DFT results

[PBEsol] NbZrP (#62), +1.2% (001) biaxial strain: calculated E_gap = 0.00 eV
[PBEsol] Mg3CdTe4 (#8) (remark: without LO-TO splitting): ω_max(Γ) = 275 1/cm
[PW91] LaH2F (P6/mmm), -1% uniaxial strain along [11-20]: cell volume per atom = 17.5 Å³/atom
[LDA] HfTa2TiSi4 (Pmm2): DOS within ~0.2 eV of EF = 0.434 states/eV per atom
[PBEsol] Cu2Au (#139), +1% [110] uniaxial strain: cell volume per atom = 13.3 Å³/atom
[LDA] Mg3Al2O6 (R3m), +1.6% biaxial strain in the (0001) plane: calculated direct band gap = 3.522 eV
[PBE] CuGdSb2 (#129), -0.5% (100) biaxial strain: calculated E_gap = 0.00 eV
[r2SCAN+D3(BJ)] Ti2CaSrO6 (#121), sheared by +1.5% between the [100] and [001] axes: calculated E_gap = 2.68 eV
[PBEsol] anatase titanium dioxide, +1.5% (100) biaxial strain: calculated direct band gap = 2.429 eV [measured: unstrained TiO2 (anatase, I41/amd): smallest direct gap 3.5 eV]
[PBEsol+D3(BJ)] Cd3Se2Te (#156), +3% (0001) biaxial strain: E_strain = 12.73 meV/atom, average in-plane stress (tensile positive) = 2.393 GPa
[LAK] hafnium diselenide (HfSe2) (#14) (remark: doubtful: it includes the strain energy of another functional's geometry): E_form = -1.26 eV/atom
[PBE] SrGeO2, 2D slab: average nearest-neighbour interatomic distance = 2.021 Å, height difference Δz between the highest and lowest atoms = 2.619 Å, lattice constant a = 4.877 Å, lattice constant b = 5.020 Å, mean bond length between the Sr site and its 3 nearest neighbours = 2.494 Å
[rigid-ion Morse (force field)] cubic perovskite barium zirconate, initial structure: R3m: incompressibility = 180 GPa
[PET-OMAD-S (machine-learned potential)] GaV3Ta3Ge (#146): E_form = -0.21 eV/atom
[MEAM (force field)] PtNi2 (I4/mmm), -1.6% uniaxial strain along [110]: cell volume per atom = 12.5 Å³/atom
[PBEsol] MnO (I-4m2) (remark: doubtful): DOS within ~0.4 eV of EF = 0.059 states/eV per atom
[r²SCAN] perovskite TaSrNO2: conduction-band effective mass = 0.48 m₀
[PBEsol] C15 Au2Na: incompressibility = 88 GPa
[PBEsol] LaGa2 (P6/mmm): calculated density = 6.684 g cm⁻³, average nearest-neighbour interatomic distance = 2.743 Å, lattice constant a = 4.272 Å, c lattice constant = 4.376 Å, mean bond length between the La site and its 12 nearest neighbours = 3.297 Å [measured: a = 4.32, c = 4.416 Å (AlB2 type)]
[PBEsol] YbMg2Sb2 (P-3m1), -0.75% biaxial strain in the (0001) plane: εzz (z normal to the (0001) plane) = 0.551 %
[PBEsol] Ta2InLuO8 (#3), -1.5% (001) biaxial strain: directionally averaged hole effective mass (harmonic mean) = 1.471 m₀, E_strain = 5.316 meV/atom, average in-plane stress (tensile positive) = -4.341 GPa
[SevenNet-0 (machine-learned potential)] NbTaNa2O6 (#146): cell volume per atom = 12.4 Å³/atom
[Stillinger-Weber (force field)] ZnHg4CdS6 (#8) (remark: without LO-TO splitting): ω_max(Γ) = 411 1/cm
[PBEsol] IrPt2NiSi4 (Pm): cell volume per atom = 13.9 Å³/atom
[PBEsol] Pt4SiGe3 (#6), +1% (010) biaxial strain: lattice constant a = 5.766 Å, lattice constant b = 3.625 Å, c lattice constant = 6.118 Å, calculated density = 13.33 g cm⁻³, average nearest-neighbour interatomic distance = 2.472 Å, smallest first-neighbour distance of silicon = 2.406 Å
[LDA] AgZn (P4/mmm): cell volume per atom = 14.5 Å³/atom [measured: AgZn (Pm-3m): volume 15.72 Å³/atom (diffraction)]
[r²SCAN] sodium arsenide (Na3As) (#225), -1.5% [110] uniaxial strain: E_strain = 0.571 meV/atom, uniaxial stress (tension positive) = -0.539 GPa
[rigid-ion Morse (force field)] SiO2 (P6222), +1% uniaxial strain along [0001]: E_strain = 0.455 meV/atom, uniaxial stress (tension positive) = 1.066 GPa
[LDA] ZrTiCa2O6 (#123): calculated E_gap = 2.34 eV
[mBJ] zinc blende ZnSe (#216): calculated E_gap = 2.66 eV [measured: band gap 2.7 eV (zincblende, 298 K)]
[PBE+D3(BJ)] HfZrS2Se2 (Cm), +1.5% uniaxial strain along [001]: lattice constant a = 13.45 Å, lattice constant b = 3.664 Å, c lattice constant = 6.451 Å, calculated density = 5.867 g cm⁻³, average nearest-neighbour interatomic distance = 2.586 Å, smallest first-neighbour distance of selenium = 2.671 Å
[PBEsol] NiIrGeSi (#6), -1.5% (001) biaxial strain: longest Ge bond length in the first coordination shell = 2.755 Å, εzz (z normal to the (001) plane) = 1.671 %